Formula	Symmetry	System	Functional	Remark	Result	lab value
RbSnF3	Pm-3m	-	DFT-PBE	-	volume 21.2 Å³ per atom	RbSnF3 (P21/c): volume 20.64 Å³/atom (296 K, diffraction)
tetragonal Sr2RuNbO6	P4/mmm	-	MACE-MPA-0 (machine-learned potential)	-	shear modulus (Hill average) 64.61 GPa; Young's modulus (Hill average) 169.9 GPa; elastic constant C11 270.5 GPa; elastic constant C12 101.5 GPa; elastic constant C13 102.3 GPa; elastic constant C33 228.2 GPa	-
trirutile MgTa2O6	-	-	SevenNet-0 (machine-learned potential)	-	volume 11.7 Å³ per atom	volume 11.38 Å³/atom (diffraction)
GeBi2Te4	-	sheet, -1% uniaxial strain along a shortest lattice vector	PBE0@PBE	doubtful	electron affinity 3.81 eV	-
orthorhombic BaTiO3	-	-2% biaxial strain in the (001) plane	DFT-PBE	-	energy relative to the unstrained cell 10.80 meV/atom; mean in-plane stress, positive in tension -6.750 GPa	-
h-BN	P63/mmc	-1% uniaxial strain along [1-100]	GFN1-xTB (tight binding)	-	volume 9.1 Å³ per atom	unstrained BN (P63/mmc): volume 9.04 Å³/atom (diffraction)
rhombohedral GaBP2	R3m	-4.5% biaxial strain in the (0001) plane	PET-OMat-S+D3(BJ) (machine-learned potential)	-	volume 14.5 Å³ per atom	-
3C-SiC	F-43m	-	DFT (LDA)	-	calculated band gap 1.32 eV	band gap 2.4 eV (cubic 3C zincblende)
diamond cubic Si	-	-	DFT-PBEsol	-	Poisson's ratio (Hill average) 0.232; Vickers hardness (empirical estimate) 9.245 GPa; longitudinal speed of sound in a polycrystal 8.697 km/s; transverse speed of sound in a polycrystal 5.140 km/s; elastic Debye temperature 623.3 K	Poisson's ratio 0.27 (single crystal, in (100) plane), Vickers hardness 12 GPa, longitudinal speed of sound 9101 m/s, or 9.101 km/s, transverse speed of sound 5.39 km/s (single crystal), Debye temperature 645 K (single crystal, 280 K)
rhombohedral BiSbSeTe2	R3m	+3.6% biaxial strain in the (0001) plane, other dimensions held	PET-OMat-S+D3(BJ) (machine-learned potential)	-	energy relative to the unstrained cell 23.88 meV/atom; mean in-plane stress, positive in tension 3.175 GPa	-
rhombohedral ordered Ge0.25Si0.75O2	R3m	-	HSE06@PBE	-	calculated smallest direct gap 6.442 eV	-
monoclinic ordered CsO3I0.5Br0.5	Cm	-3% biaxial strain in the (001) plane, other dimensions held	DFT-PBEsol	-	lowest optical phonon at the zone centre (negative if imaginary) 58.07 cm⁻¹; mean electronic relative permittivity 3.621; long-wavelength refractive index (mean over directions) 1.903	-
monoclinic ZnSiO3	C2/m	-	MACE-MPA-0 (machine-learned potential)	without LO-TO splitting	highest zone-center phonon 868 cm⁻¹	-
rhombohedral PbLa2TiO6	R32	at 6 GPa	DFT-r2SCAN	-	hole mass (harmonic mean over directions) 1.984 m_e	-
Zr2SnPtS8	-	2D sheet, on the lattice of Zr2SnPtSe8	DFT (LDA)	-	electron affinity 5.77 eV	-
trigonal GaAlNP	P3m1	+1.2% uniaxial strain along [11-20]	DFT-PBEsol	-	mean transverse strain -0.321 %	-